First-principles data

| formula | space group | theory | result | expt. |
|---|---|---|---|---|
| BaTiO3 | Amm2 | DFT (PBEsol) | lattice constant a 3.961 Å; lattice constant b 5.684 Å; lattice constant c 5.707 Å; density 6.028 g/cm³; mean distance to the nearest neighbour 2.071 Å; shortest distance from Ti to another atom 1.867 Å | a = 3.99, b = 5.669, c = 5.682 Å (diffraction, on the paper's own axes); BaTiO3 (P4mm): density 6.017 g/cm³ |
| ordered In0.5Ga0.5P | P3m1 | PET-OMat-S (machine-learned potential) | volume 23.6 Å³ per atom | - |